Computed values

- aluminum gallium antimonide (Al3GaSb4) (space group #215), under 3 GPa: PBE calculated E_g 0.5 eV
- indium gallium aluminum phosphide (In2GaAlP4) (space group #8), (001) plane strained biaxially by -2%: PBEsol calculated E_g 1.2 eV [expt.: unstrained Al0.25Ga0.25In0.5P (alloy, F-43m): band gap 2.25 eV (disordered alloy, at direct-indirect crossover composition)]
- cesium platinum gold oxide (Cs2PtAuO6) (space group #225), under 20 GPa: PBE calculated E_g 0.0 eV
- magnesium cadmium zinc oxide (MgCdZnO3) (space group #156), (0001) plane strained biaxially by +0.5%: HSE06 calculated E_g 1.3 eV
- cadmium zinc oxide (CdZn4O5) (space group #8), (001) plane strained biaxially by -1.6%: vdW-DF calculated E_g 0.7 eV
- InGaAl2P4 (space group Pm): HSE06@PBE calculated E_g 2.1 eV
- Cs2Nb2I3Br3 (space group Amm2), -1% biaxial strain in the (001) plane: PBEsol calculated E_g 0.7 eV
- Na6O2ClBr (space group #123): HSE06@PBE calculated E_g 3.4 eV
- orthorhombic TiNiSi (space group #62), +3% strain along [010], no Poisson relaxation: PBE calculated E_g 0.0 eV
- Pt3PdGe2Si2 (space group #6), -1.6% strain applied along the [100] axis: rev-vdW-DF2 calculated E_g 0.0 eV
- V2MoReSeS7, free-standing 2D crystal, cell parameters taken from W2MoReSeS7: r2SCAN calculated E_g 0.6 eV
- TlI (thallium iodide), free-standing 2D crystal, in-plane ε_xx = ε_yy = +3%: LAK calculated E_g 3.3 eV
- LiSbO2 (space group #156), under 1 GPa: PBE+D3(BJ) (remark: doubtful) calculated E_g 1.1 eV
- rhombohedral barium titanate (space group #160), (0001) plane strained biaxially by -1%: HSE06 calculated E_g 3.9 eV [expt.: unstrained BaTiO3 (perovskite, P4mm): band gap 3.22 eV]
- cadmium mercury zinc selenide (Cd3HgZn2Se6) (space group #156), (0001) plane strained biaxially by +1.5%: HSE06@PBE calculated E_g 0.9 eV
- scandium yttrium gallium nitride (ScYGaN3) (space group #156): HSE06 calculated E_g 1.8 eV
- Mo2S2SeTe (space group P3m1), -1% uniaxial strain along [0001]: GW (G0W0 from PBE) (remark: doubtful) calculated E_g 0.6 eV
- HfSe2 (hafnium diselenide) (space group #164), under 2 GPa: LDA calculated E_g 0.0 eV [expt.: HfSe2 (1T octahedral layered, P-3m1) at ambient pressure: band gap 1.13 eV]
- B2 PtAl: r²SCAN+rVV10 calculated E_g 0.0 eV [expt.: PtAl (P213): band gap 0 eV (a metal, no gap)]
- GeBr2, sheet: HSE06@PBE calculated E_g 3.1 eV
- BaPbHf2O6 (space group P4/mmm): LDA calculated E_g 3.4 eV
- indium gallium aluminum oxide (InGa2AlO6) (space group #146): HSE06@PBE calculated E_g 4.3 eV
- silver gold telluride (AgAuTe) (space group #63), -4.5% strain applied along the [001] axis: SCAN calculated E_g 0.0 eV
- Y2ScAlN4 (space group R3m): PBEsol calculated E_g 0.1 eV